Compound, Symmetry, Case, Method, Remark, Computed bandgap energy [eV], measured
NiAs-type CoSb, P63/mmc, "(11-20) surface, 5.7 Å film", HISS, -, 0.00, -
Ca6GaAl, I4/mmm, "(100) surface, 5.2 Å film", GGA-PBEsol, -, 0.00, -
ordered Ba₂HgAs₀.₅P₁.₅, P1, -, r2SCAN0, -, 1.66, -
CaAgCuSi₂ (100) surface, I4̄m2, 8.2 Å film, HSE06 hybrid DFT, -, 0.00, -
Li₃NdBi₂ (112̄0) surface, P3̄m1, 4.7 Å film, PBEsol+SOC, -, 0.00, -
gamma′-gallium(II) selenide, R3̄m, "2D slab, 3 layers", HSE12s, -, 2.18, "GaSe (monolayer, P-6m2): band gap = 3.5 eV (monolayer, film, scanning tunnelling spectroscopy)"
gallium niobate (010) surface, P2/c, 16.7 Å film, r2SCAN+D3(BJ)-ATM, -, 3.36, -
W₅Ag, -, "thin (010)-oriented layer, about 14 Å thick ({100} on the underlying cubic axes), with Re for the outermost W", HSE12s, -, 0.00, -
Nb5Mo4, I4/mmm, "(101) surface, 12.1 Å film", BEEF-vdW, -, 0.00, -
Ti₃Ir₂NiGa₃ (101̄0) surface, P6̄2m, 18.4 Å film, r2SCAN meta-GGA, -, 0.00, -
V₂CGe (112̄0) surface, R3m, 8.8 Å film, GGA-PBEsol, -, 0.00, "bulk V2CGe (MAX phase, P63/mmc): band gap = 0 eV (a metal, no gap)"
LaAgF₄ (101) surface, P4/mmm, 9.9 Å film, HISS, -, 5.70, -
Ti₂Co₆B (111) surface, Fm3̄m, 4.2 Å film, r2SCAN meta-GGA, doubtful, 0.00, -
Y₂CuGa (110) surface, P4/mmm, 4.9 Å film, r2SCAN+SOC, -, 0.00, -
Rb₂AgTaS₄, Fddd, -, DFT-LDA, -, 2.43, -
In₃NSb₂, I4̄m2, -, GGA-PBEsol, -, 0.00, -